DFT results

| formula | space group | system | functional | remark | top optical phonon [cm⁻¹] | measured |
|---|---|---|---|---|---|---|
| FePt3 | #139 | - | r2SCAN meta-GGA | without LO-TO splitting | 183 | - |
| Pb2SbI | #166 | - | r2SCAN meta-GGA | without LO-TO splitting | 108 | - |
| MgRuGa | Pmmm | +2.4% biaxial strain in the (100) plane, other dimensions held | SG4 | without LO-TO splitting | 292 | - |
| Cu2ZnSnS4 | I-4 | - | r2SCAN meta-GGA | without LO-TO splitting | 344 | highest zone-centre phonon = 352 cm⁻¹ (single crystal, polarised Raman scattering) |